{"formula": "monoclinic InNi2Sb", "sg": "No. 4", "case": "at 4 GPa", "xc": "DFT (PBE)", "mean atomic volume [Å³ per atom]": 16.2}
{"formula": "monoclinic NiCo2RuSi8", "sg": "No. 10", "xc": "MACE-MPA-0 (machine-learned potential)", "mean atomic volume [Å³ per atom]": 13.6}
{"formula": "hexagonal tungsten phosphide", "sg": "No. 187", "xc": "DFT (PBEsol)", "mean atomic volume [Å³ per atom]": 14.4, "experiment": "WP (Pnma): volume = 14.39 Å³/atom (diffraction)"}
{"formula": "monoclinic PbSi3C2Ge2", "sg": "No. 6", "xc": "SevenNet-0 (machine-learned potential)", "mean atomic volume [Å³ per atom]": 17.1}
{"formula": "monoclinic AlTlRb6O6", "sg": "No. 8", "xc": "DFT-LDA", "mean atomic volume [Å³ per atom]": 19.5}
{"formula": "Zn5HgS6", "sg": "P3m1", "xc": "PET-OMat-S (machine-learned potential)", "mean atomic volume [Å³ per atom]": 21.2}
{"formula": "rhombohedral Al5As4Sb", "sg": "No. 160", "case": "+0.8% uniaxial strain along [0001]", "xc": "DFT (PBEsol)", "mean atomic volume [Å³ per atom]": 24.2}
{"formula": "tetragonal Ni3Fe13", "sg": "No. 123", "xc": "DFT (PBEsol)", "mean atomic volume [Å³ per atom]": 11.0}
{"formula": "tetragonal potassium aluminium hydride", "sg": "No. 119", "xc": "MACE-MPA-0 (machine-learned potential)", "mean atomic volume [Å³ per atom]": 15.7, "experiment": "KAlH4 (I41/a): volume = 15.62 Å³/atom (diffraction)"}
{"formula": "trigonal Hg6S5Se", "sg": "No. 156", "xc": "DFT (r2SCAN)", "mean atomic volume [Å³ per atom]": 26.6}
{"formula": "monoclinic Zn5Hg3Se8", "sg": "No. 6", "case": "-1% biaxial strain in the (001) plane", "xc": "DFT-LDA", "mean atomic volume [Å³ per atom]": 23.8}
{"formula": "tetragonal SnCdBa2H8", "sg": "No. 99", "xc": "PBE+D3(BJ)", "mean atomic volume [Å³ per atom]": 14.5}